Simulation summary

With MS2, we obtain for BaPbCu4O4 (barium lead copper oxide) in I-4m2 (remark: doubtful: it includes the strain energy of another functional's geometry) a ΔHf of -1.01 eV atom⁻¹.

Calculations on Mo3Ti in Pm-3n with PET-OMat-S (machine-learned potential) yield a ΔHf of 0.01 eV atom⁻¹.

With DFT-PBE, we obtain for B2 FeCo a ΔHf of -0.10 eV atom⁻¹.

Calculations on TaZrCu in I4mm with MACE-MPA-0 (machine-learned potential) yield a ΔHf of 0.03 eV atom⁻¹.

Calculations on BiTaSe4 (bismuth tantalum selenide) in P-6m2 with PET-MAD-S 1.6 (machine-learned potential) (remark: doubtful: it includes the strain energy of another functional's geometry) yield a ΔHf of -0.37 eV atom⁻¹.

Calculations on PbSi4CGe4 in R3m with DFT-r2SCAN yield a ΔHf of 0.37 eV atom⁻¹.

With MACE-MPA-0 (machine-learned potential), we obtain for ZrVCSi in R3m a ΔHf of -0.47 eV atom⁻¹.

With DFT-PBE, we obtain for TmCo2C (thulium cobalt carbide) in P6222 a ΔHf of -0.28 eV atom⁻¹.

Calculations on CaLuScTe2Se2 in P2/m with optB88-vdW yield a ΔHf of -1.69 eV atom⁻¹.

With DFT-PBEsol, we obtain for Th2BiPTe2 in P-4m2 a ΔHf of -1.01 eV atom⁻¹.

With rVV10, we obtain for VCoSi (vanadium cobalt silicide) in Pnma a ΔHf of -0.52 eV atom⁻¹.

With DFT-PBEsol, we obtain for Sb5Sn in R32 a ΔHf of 0.16 eV atom⁻¹.

With RPBE, we obtain for LaScO3 in P21/m (remark: doubtful: it includes the strain energy of another functional's geometry) a ΔHf of -3.48 eV atom⁻¹.

Calculations on InGaTe2 in P63mc with SevenNet-l3i5+D3(BJ) (machine-learned potential) yield a ΔHf of -0.27 eV atom⁻¹.

Calculations on Pb4Zn4S7Se in Cm with PET-OMat-S (machine-learned potential) yield a ΔHf of -0.60 eV atom⁻¹.

Calculations on the Co-Pd-Cu compound Co3PdCu2 in P3m1 with DFT-PBEsol yield a ΔHf of 0.11 eV atom⁻¹.

Calculations on LaCrO3 in Pm-3m with DFT (LDA) (remark: not the ground state; doubtful: it includes the strain energy of another functional's geometry) yield a ΔHf of -3.00 eV atom⁻¹. Experiment gives LaCrO3 (Pnma) a formation enthalpy of -1536 kJ/mol (298.15 K, from solid-state cell emf measured at 875-1175 K).

With LAK, we obtain for Pb3Ti2O7 in I4/mmm (remark: doubtful: it includes the strain energy of another functional's geometry) a ΔHf of -2.40 eV atom⁻¹.

With r2SCAN+D3(BJ), we obtain for Mo2S2SeTe in P3m1 a ΔHf of -0.74 eV atom⁻¹.

Calculations on Ta3AlC2 MAX phase with PET-OMAD-S (machine-learned potential) yield a ΔHf of -0.63 eV atom⁻¹.

With MACE-MPA-0 (machine-learned potential), we obtain for Ga2AlP3 (gallium aluminum phosphide) in C222 a ΔHf of -0.50 eV atom⁻¹.

With r2SCAN+D3(BJ), we obtain for LuScAl2O6 (lutetium scandium aluminum oxide) in P21/c (remark: doubtful: it includes the strain energy of another functional's geometry) a ΔHf of -3.40 eV atom⁻¹.

With MACE-MPA-0 (machine-learned potential), we obtain for LiInAsCl in R3m a ΔHf of -0.92 eV atom⁻¹.

Calculations on HfTaSi4 in Amm2 with DFT-PBEsol yield a ΔHf of -0.50 eV atom⁻¹.